Simulation summary

* beta′-ZnAg (Pm3̄m, #221), uniaxially strained by -0.5% along [111]: PBE lattice parameter along the a axis 3.182 Å, ρ 8.930 g/cm^3, avg. NN distance r_NN 2.743 Å, shortest Ag–neighbor distance in the first coordination shell 2.743 Å, longest Ag–X distance (X = first-shell neighbor) 2.760 Å, mean transverse strain ε_trans 0.165 % [measured: unstrained ZnAg (CsCl type (B2), Pm-3m): a = 3.162 Å]
* C54 TiSi₂ (Fddd, #70), uniaxially strained by +2.25% along [010]: PBEsol V/N 14.1 Å^3/atom [measured: unstrained TiSi2 (Fddd): volume = 14.14 Å³/atom (diffraction)]
* Ba₁₀InAl₁₀Sn intermetallic (Pmm2, #25): r2SCAN formation energy from the elements -0.40 eV/atom
* RuPdAl₂ intermetallic (P4/mmm, #123): PBEsol total density of states (TDOS) at E_F 0.201 states/eV per atom, average Fermi velocity 7.701 10⁵ m/s
* WTaS₄ (tungsten tantalum sulfide) (P3̄m1, #164): vdW-DF-cx mean density of states in a window of roughly ±0.4 eV centred on E_F 0.319 states/eV per atom
* In₃PAsBi (Pm, #6), +1.6% isotropic strain within the (001) plane: PBE strain energy 4.218 meV atom⁻¹, average in-plane stress (tensile positive) 1.310 GPa
* CaBaZr2O6 (P4mm): PBE V/N 14.8 Å^3/atom
* Na₂PtO₆ (sodium platinum oxide) (R3̄, #148): PET-OMat-S (machine-learned potential) V/N 11.9 Å^3/atom
* ScGaN₂ (scandium gallium nitride) (P3m1, #156): HSEsol calculated min. direct gap 3.493 eV
* HfVTi₂O₈ (hafnium vanadium titanium oxide) (Pmm2, #25): PBEsol formation energy from the elements -2.89 eV/atom
* low cristobalite (SiO₂): BKS (force field) stiffness matrix element C44 71.51 GPa [measured: C44 = 67.2 GPa (Brillouin scattering)]
* Li₂Na₂SeTe (P4mm, #99): PET-OMat-S (machine-learned potential) formation energy from the elements -1.09 eV/atom
* NiCr₂O₄ (nickel chromium oxide) (Fd3̄m, #227), +1.5% isotropic strain within the (001) plane: PBEsol net magnetic moment μ 0.57 Bohr magnetons per atom [measured: unstrained NiCr2O4 (spinel, Fd-3m): saturation moment per atom = 0.0471 μB]
* Bi₄Sb₂Te₉, 2D sheet, in-plane ε_xx = ε_yy = -0.5%: PBE+D3 (remark: doubtful) ionization potential (IP) 5.11 eV
* PbSiC₂ (P3m1, #156), -1.5% isotropic strain within the (101̄0) plane: PBE (remark: doubtful) static ε_r 14.8
* ErHfNi₄ intermetallic (P3̄m1, #164): PBE formation energy from the elements -0.46 eV/atom
* Ga2MnGeTe5 (P3m1): HSE03 largest local magnetic moment (spin contribution) 4.209 μ_B
* InLiSeTe (P3m1, #156): MACE-MPA-0 (machine-learned potential) arithmetic mean of the Voigt and Reuss shear moduli 12.84 GPa, E_VRH 33.99 GPa, stiffness matrix element C11 62.71 GPa, stiffness matrix element C12 36.47 GPa, stiffness matrix element C13 12.46 GPa, stiffness matrix element C33 49.77 GPa
* AlInNSb (R3m, #160), ε = -2.25% along [11̄00], all other strain components zero: PBE mean density of states in a window of roughly ±0.2 eV centred on E_F 0.243 states/eV per atom, applied uniaxial stress (σ > 0 for tension) -1.914 GPa
* CdZn₂S₃ (cadmium zinc sulfide) (P3m1, #156), lattice fixed to that of CdZn₂Se₃: optB88-vdW calculated bandgap 1.10 eV
* orthorhombic ZnSiN₂ (Pna2₁, #33), (001)-plane biaxial strain: +1%, cell clamped out of plane: SevenNet-l3i5 (machine-learned potential) strain energy 3.263 meV atom⁻¹, average in-plane stress (tensile positive) 4.823 GPa
* Sn₆S (tin sulfide) (P3̄1c, #163), -0.5% isotropic strain within the (0001) plane: rev-vdW-DF2 mean density of states in a window of roughly ±0.4 eV centred on E_F 0.515 states/eV per atom, average in-plane stress (tensile positive) -0.442 GPa
* SrAl2PbO6 (P4/mmm): RPBE+D3 calculated bandgap 0.00 eV
* Sc₂InGaO₆ (scandium indium gallium oxide) (R3, #146), -1.2% isotropic strain within the (0001) plane: PBEsol strain energy 3.879 meV atom⁻¹, average in-plane stress (tensile positive) -4.312 GPa